According to GGA-PBEsol, LiBa2CuAs2 in P-6m2 has a shear modulus (VRH average) of 32.98 GPa, a Young's modulus (Voigt–Reuss–Hill average) of 80.59 GPa, a c<sub>11</sub> of 98.46 GPa, a c<sub>12</sub> of 25.02 GPa and a c<sub>13</sub> of 28.55 GPa.

According to r2SCAN meta-GGA, CaFeIrGe<sub>2</sub> in I-4m2, #119 (+0.75% biaxial strain in the (100) plane) has a magnetization M of 0.55 μB per atom.

At the MACE-MPA-0 (machine-learned potential) level, La<sub>2</sub>CdZnP<sub>2</sub>O<sub>2</sub> in P-4m2, #115 shows a c<sub>44</sub> of 29.72 GPa, a VRH Poisson's ratio of 0.288, a longitudinal acoustic velocity (polycrystalline average) of 4.510 km s⁻¹, a shear sound speed (polycrystalline) of 2.462 km s⁻¹ and a Debye temperature from elastic constants of 306.4 K.

According to r²SCAN-L, BaRu<sub>2</sub>SiP in I4mm, #107 has a density of states within about 0.2 eV of the Fermi energy of 0.443 states/eV per atom.

At the rSCAN level, Bi<sub>2</sub>Sb<sub>4</sub>O<sub>8</sub>BrCl in I4/mmm, #139 shows a m<sub>e</sub>* of 0.30 m0.

According to SCAN, Nb in Im-3m (+1.8% shear strain between [110] and [001]) (remark: doubtful: the k-mesh, or the interpolation on it, may be too coarse) has an E<sub>strained</sub> − E<sub>unstrained</sub> of 0.366 meV/atom and a shear component of the stress tensor of 0.255 GPa.

At the PET-OMat-S (machine-learned potential) level, Al<sub>3</sub>Mo<sub>2</sub>Cu in P4/mmm, #123 (on the lattice of Ti3Mo2Cu) shows a c<sub>11</sub> of 49.83 GPa, a c<sub>12</sub> of 52.81 GPa, a c<sub>13</sub> of 137.2 GPa, a c<sub>33</sub> of 103.4 GPa and a c<sub>44</sub> of 61.82 GPa.

At the PET-OMat-S (machine-learned potential) level, Au<sub>2</sub>InSn in Cm, #8 shows a compression modulus of 64 GPa.

At the GGA-PBEsol level, Rb<sub>2</sub>SrF<sub>2</sub>I<sub>2</sub> in I4/mmm, #139 shows a Debye temperature from elastic constants of 175.7 K.

At the HSE06 hybrid DFT level, Cs<sub>4</sub>Ag<sub>2</sub>PAs in Amm2, #38 shows a calculated smallest valence-to-conduction band gap at the same k-point of 1.653 eV.

According to optB88-vdW, BaNiGe<sub>2</sub> in R-3m, #166 has a density of states within about 0.2 eV of the Fermi energy of 0.432 states/eV per atom and an average v<sub>F</sub> of 5.198 10⁵ m/s.

According to r2SCAN meta-GGA, Sn<sub>2</sub>LaTaO<sub>6</sub> in R-3, #148 has an enthalpy of formation of -2.50 eV/atom.

At the r2SCAN meta-GGA level, Zn<sub>2</sub>GeSiAs<sub>4</sub> in P1, #1 shows a theoretical density of 4.976 g/cm³, an avg. NN distance r<sub>NN</sub> of 2.377 angstrom, an a-axis lattice constant of 6.868 angstrom, a lattice parameter b of 6.878 angstrom, a c lattice constant of 7.959 angstrom and an average distance from the Zn site to its 4 nearest neighbors of 2.431 angstrom.

At the GGA-PBEsol level, CsGdTe2 in P63/mmc shows a magnetization M of 1.75 μB per atom.

At the AM05 level, hollandite-type MnO<sub>2</sub> (remark: not the ground state) shows a magnetization M of 1.00 μB per atom.

According to TASK, CaCuFeGe2 in I-4m2 (remark: not the ground state) has a magnetization M of 0.61 μB per atom.

According to r2SCAN meta-GGA, MoRu<sub>5</sub>Si<sub>4</sub> in P4/mmm, #123 has a calculated bandgap energy of 0.00 eV.

At the r2SCAN meta-GGA level, TiSn<sub>3</sub>S<sub>4</sub>Te<sub>4</sub> in C2, #5 (-0.75% biaxial strain in the (100) plane) shows a mean atomic volume of 27.8 Å^3/atom.

At the r2SCAN meta-GGA level, Co<sub>2</sub>V<sub>2</sub>Se<sub>3</sub>S<sub>3</sub> in Pm, #6 shows an a-axis lattice constant of 6.137 angstrom, a lattice parameter b of 3.360 angstrom, a c lattice constant of 8.266 angstrom, a theoretical density of 5.621 g/cm³, an avg. NN distance r<sub>NN</sub> of 2.298 angstrom and an angle β between the conventional lattice vectors a and c of 106.6 °.

According to HISS, Pb<sub>2</sub>ZrSnO<sub>6</sub> in Pmm2, #25 has a calculated smallest valence-to-conduction band gap at the same k-point of 4.548 eV and a harmonic mean of the directional hole effective masses of 0.827 m0.

According to r2SCAN meta-GGA, AgCu<sub>4</sub>NiBi<sub>2</sub> in Pm, #6 has an average distance from the Bi site to its 12 nearest neighbors of 3.090 angstrom.

At the GGA-PBEsol level, Ge<sub>2</sub>Si<sub>7</sub>C in Imm2, #44 (+4.5% shear strain between [010] and [100]) shows an E<sub>strained</sub> − E<sub>unstrained</sub> of 5.634 meV/atom and a shear component of the stress tensor of 2.195 GPa.

At the MN15-L level, K<sub>2</sub>Ga<sub>2</sub>IBr<sub>5</sub> in P1, #1 (remark: doubtful) shows a m<sub>e</sub>* of 0.43 m0.

According to HSE06 hybrid DFT, S<sub>7</sub>O<sub>6</sub>F<sub>30</sub> in R-3, #148 has a calculated bandgap energy of 5.32 eV.

At the GGA-PBEsol level, MgZnV<sub>2</sub>O<sub>6</sub> in Amm2, #38 (spins parallel) shows a calculated bandgap energy of 0.79 eV.

At the r²SCAN+D3(BJ) level, monoclinic GaTe in C2/m shows a mean atomic volume of 30.4 Å^3/atom. As measured, GaTe (C2/m) has a volume of 29.94 Å³/atom (diffraction).

According to r²SCAN+rVV10, Mg<sub>2</sub>CdGeS<sub>4</sub> in Cm, #8 has an a-axis lattice constant of 5.316 angstrom, a lattice parameter b of 5.304 angstrom, a c lattice constant of 10.69 angstrom, a theoretical density of 3.988 g/cm³, an avg. NN distance r<sub>NN</sub> of 2.528 angstrom and an angle β between the conventional lattice vectors a and c of 90.17 °.

According to rVV10, C3H6O in P21/c (at 3 GPa) has a mean atomic volume of 7.0 Å^3/atom. As measured, C3H6O (P21/c) at ambient pressure has a volume of 8.91 Å³/atom (100 K, diffraction).

At the HSE06+BSE level, ScB<sub>3</sub>N<sub>4</sub> in Amm2, #38 shows a binding energy of the lowest Q = 0 exciton of 0.490 eV, a lowest dipole-allowed exciton energy of 3.356 eV and a BSE refractive index at 589 nm of 2.468.

According to HSE06+D3, C<sub>8</sub>H<sub>2</sub>Cl<sub>4</sub>O<sub>4</sub> in C2/m, #12 (at 1.5 GPa) has an a-axis lattice constant of 8.040 angstrom, a lattice parameter b of 11.15 angstrom, a c lattice constant of 5.345 angstrom, a theoretical density of 2.110 g/cm³, an avg. NN distance r<sub>NN</sub> of 1.335 angstrom and a distance from chlorine to the closest atom in its first coordination shell of 1.696 angstrom.

According to r2SCAN meta-GGA, 413 MAX phase Ti<sub>4</sub>AlN<sub>3</sub> (+5.4% shear strain between [1-100] and [11-20]) has an E<sub>strained</sub> − E<sub>unstrained</sub> of 15.93 meV/atom and a shear component of the stress tensor of 8.598 GPa.

At the r²SCANh level, CN<sub>6</sub>O in Pnma, #62 (at 1 GPa) shows a photon energy at which the absorption coefficient reaches 10 μm⁻¹ of 4.695 eV, a reflectivity at 589 nm of 10.36 %, a n(589 nm) of 1.949, an extinction coefficient κ (λ = 589 nm) of 0.000, a n(193 nm) of 1.477 and an extinction coefficient κ (λ = 193 nm) of 0.210.